Calculated properties

mBJ predicts that ordered Mg0.25Cd0.75Te (space group Pm, #6) has a calculated largest spacing between adjacent energy levels near the Fermi level of 2.062 eV and a calculated occupied-unoccupied gap of 2.062 eV. DFT-HSE06 predicts that Cl substituting for C in 3C-SiC (space group F-43m) (1 in 27) has a calculated largest spacing between adjacent energy levels near the Fermi level of 1.837 eV and a calculated occupied-unoccupied gap of 0.000 eV. Measurements on undoped SiC (3C, F-43m) find a band gap of 2.39 eV. B3LYP predicts that Cl-site O (site 1 of 2) in Bi2STeCl2 (space group P3m1, #156) (site fraction 1/8) (remark: doubtful: a missing or small moment may come from starting with too little spin, or none) has a calculated largest spacing between adjacent energy levels near the Fermi level of 0.984 eV, a total spin magnetic moment of the cell of 0.000 μ_B and a largest atomic spin magnetic moment of 0.000 μ_B. DFT-HSE06 gives Cu substituting for Li in ferroelectric LiNbO3 (space group R3c) (25% Cu) a calculated largest spacing between adjacent energy levels near the Fermi level of 2.721 eV and a calculated occupied-unoccupied gap of 2.721 eV. As measured, undoped LiNbO3 (R3c) has a band gap of 3.9 eV. HSE12s predicts that ScInN2 (space group R3m) has a calculated largest spacing between adjacent energy levels near the Fermi level of 2.022 eV and a calculated occupied-unoccupied gap of 2.022 eV. DFT-r2SCAN predicts that a neutral vacant Gd site (5-fold site) in Gd2Cl3 (gadolinium sesquichloride) (space group C2/m, #12) (30-site supercell) has a calculated largest spacing between adjacent energy levels near the Fermi level of 0.391 eV and a calculated occupied-unoccupied gap of 0.391 eV. Measurements on undoped Gd2Cl3 (C2/m) find a band gap of 0.85 eV (electrical measurements). r2SCAN+rVV10 gives S-site P (next to 6 Mg) in MgPbSSe (space group P-6m2, #187) (site fraction 1/8) (remark: doubtful: the moment doesn't fit the electron count, so bands are partly filled on this k-mesh) a calculated largest spacing between adjacent energy levels near the Fermi level of 0.657 eV and a calculated occupied-unoccupied gap of 0.000 eV. DFT (LDA) gives ordered Ga0.8Al0.2P0.8As0.2 (space group I-4, #82) a calculated largest spacing between adjacent energy levels near the Fermi level of 1.431 eV and a calculated occupied-unoccupied gap of 1.431 eV. AM05 predicts that TiGe3O8 (space group P2/m, #10) has a calculated largest spacing between adjacent energy levels near the Fermi level of 1.395 eV and a calculated occupied-unoccupied gap of 1.395 eV. MS0 predicts that LaScGe2O7 (space group C2, #5) has a calculated largest spacing between adjacent energy levels near the Fermi level of 4.634 eV and a calculated occupied-unoccupied gap of 4.634 eV. HISS gives CsCrVCl6 (space group P312, #149) (remark: doubtful) a calculated largest spacing between adjacent energy levels near the Fermi level of 2.812 eV. DSH predicts that Zn-site Co in chalcopyrite zinc silicon arsenide (site fraction 1/8) has a calculated largest spacing between adjacent energy levels near the Fermi level of 1.585 eV, a calculated occupied-unoccupied gap of 1.585 eV, a total spin magnetic moment of the cell of 3 μ_B and a largest atomic spin magnetic moment of 2.708 μ_B. Experimentally, undoped ZnSiAs2 (I-42d) has a band gap of 1.7 eV. DFT-HSE06 gives Pd-site Bi (site 3 of 3) in vysotskite (palladium sulfide) (site fraction 1/16) a calculated largest spacing between adjacent energy levels near the Fermi level of 0.379 eV and a calculated occupied-unoccupied gap of 0.000 eV. Experiment gives PdS (P42/m) a band gap of 1.6 eV (approximate, n-type). HISS gives Hg-site Cd in HgP2 (space group Pna21, #33) (dopant: Cd, 12.5%) (remark: doubtful: the k-points may have missed a band edge, or a crossing of bands) a calculated largest spacing between adjacent energy levels near the Fermi level of 2.374 eV and a calculated occupied-unoccupied gap of 2.374 eV. DFT-HSE06 gives Pb-site Li in alpha-lead dioxide (site fraction 1/8) a calculated largest spacing between adjacent energy levels near the Fermi level of 0.672 eV, a calculated occupied-unoccupied gap of 0.672 eV, a total spin magnetic moment of the cell of 3 μ_B and a largest atomic spin magnetic moment of 0.870 μ_B. In experiments on undoped PbO2 (β, P42/mnm), the optical gap is 1.7 eV. DFT-HSE06 gives Ti substituting for Al in Sr3Al2P4 (space group C2/c) (25% Ti) (remark: doubtful) a calculated largest spacing between adjacent energy levels near the Fermi level of 1.003 eV.